Computed values

## rhombohedral LaBiRuAlO6 (space group R3), at 12 GPa
DFT (PBEsol) results
computed electronic band gap: 0.00 eV

## SrPt4Ag (space group F-43m)
r2SCAN meta-GGA results
computed electronic band gap: 0.00 eV

## monoclinic Ge2SeS (space group Cm)
HSE06 hybrid DFT results
computed electronic band gap: 0.37 eV
observed: Ge2SeS (alloy, Pnma): band gap 1.38 eV (polarised absorption and photoreflectance)

## orthorhombic PbCdSn2Te4 (space group Pmmm)
r²SCAN+rVV10 results
computed electronic band gap: 0.00 eV